DFT results

Task: estimate the DFT-r2SCAN result for monoclinic SnPO3Cl3 (C2/m).
Answer: ΔH_f -1.68 eV per atom

Q: What does DFT-r2SCAN give for orthorhombic Zn9Pd2Ca3 (Immm)?
A: The ΔH_f is -0.40 eV per atom.

Task: estimate the r²SCAN+rVV10 result for Ba2Al2Se5 (C2/c).
Answer: ΔH_f -1.69 eV per atom

Q: What does DFT-r2SCAN give for triclinic CaGe2Bi2 (P-1)?
A: The ΔH_f is -0.32 eV per atom.

Q: What does DFT-PBEsol give for monoclinic PdMn4Nb5 (C2/m)?
A: The ΔH_f is -0.06 eV per atom.

Task: estimate the r²SCAN+U+rVV10 result for Mg4Co8Si16O39(CN)F9 (P1).
Answer: ΔH_f -2.72 eV per atom

Q: What does DFT-r2SCAN give for monoclinic TiAl2O5 (C2/c)?
A: The ΔH_f is -3.26 eV per atom.
In experiments on TiAl2O5 (Cmcm), the formation enthalpy is -2625.5 kJ/mol (298 K).

Q: What does r²SCAN+rVV10 give for orthorhombic TiOF2 (Imma)?
A: The ΔH_f is -3.48 eV per atom.

Q: What does r²SCAN+rVV10 give for triclinic Rb10MnGa3Al6O24H4 (P1)?
A: The ΔH_f is -2.26 eV per atom.

Q: What does DFT-r2SCAN give for monoclinic FeMnYO4 (P2/m)?
A: The ΔH_f is -2.55 eV per atom.

Q: What does r²SCAN+U give for LaCu6Ta4Tc4O24 (P23)?
A: The ΔH_f is -2.12 eV per atom.

Q: What does r²SCAN+U give for Ti2WO6 (Cmmm)?
A: The ΔH_f is -2.84 eV per atom.

Q: What does DFT-r2SCAN give for monoclinic Ru2MgTe5 (P2_1/c) (without spin polarization)?
A: The ΔH_f is -0.47 eV per atom.

Q: What does DFT-r2SCAN give for rhombohedral W5Si2 (R-3m)?
A: The ΔH_f is 0.19 eV per atom.

Task: estimate the DFT-r2SCAN result for orthorhombic ZnCoMn2 (Imm2).
Answer: ΔH_f -0.12 eV per atom

Task: estimate the r²SCAN+rVV10 result for cubic Cu2As (Fm-3m).
Answer: ΔH_f 0.02 eV per atom

Task: estimate the DFT-PBEsol result for A15 Nb3Al (Pm-3n).
Answer: ΔH_f -0.18 eV per atom
When it is measured, the formation enthalpy is -77 kJ/mol (powder, 298 K, Knudsen effusion vapour pressure).

Q: What does r²SCAN+rVV10 give for triclinic Bi2SiTe5 (P-1)?
A: The ΔH_f is -0.20 eV per atom.

Task: estimate the DFT-r2SCAN result for trigonal Y2Ca2O5 (P-3).
Answer: ΔH_f -3.50 eV per atom

Task: estimate the r²SCAN+rVV10 result for orthorhombic NiAg4Te4 (Pca2_1).
Answer: ΔH_f -0.09 eV per atom

Q: What does r²SCAN+rVV10 give for rhombohedral GaRuMn3Sb5 (R3m)?
A: The ΔH_f is -0.14 eV per atom.

Task: estimate the DFT-r2SCAN result for Fe2CoNi (P4/mmm).
Answer: ΔH_f -0.09 eV per atom

Task: estimate the DFT-r2SCAN result for hexagonal Sc3BeC2H2F (P6_3mc).
Answer: ΔH_f -1.17 eV per atom

Q: What does DFT-r2SCAN give for monoclinic Li4O3 (C2/m)?
A: The ΔH_f is -1.70 eV per atom.